DFT results

r2SCAN predicts that CaCu$_{2}$Sn$_{2}$ in C2/m, No. 12 (-0.5% [001] uniaxial strain) has a lattice constant a of 10.94 Å, a lattice constant b of 4.228 Å, a lattice constant c of 4.780 Å, a density of 6.372 g/cm³, a mean distance to the nearest neighbour of 2.665 Å and a shortest distance from Ca to its first shell of neighbours of 3.102 Å. In experiments on CaCu2Sn2 (C2/m), a = 10.943, b = 4.222, c = 4.834 Å (diffraction, on the paper's own axes).
r2SCAN gives BeCdO2 in I-42d (at 12 GPa) a lattice constant a of 4.641 Å, a lattice constant c of 7.137 Å, a density of 6.630 g/cm³, a mean distance to the nearest neighbour of 1.762 Å, a shortest distance from O to its first shell of neighbours of 1.620 Å and a longest distance from O to its first shell of neighbours of 1.620 Å.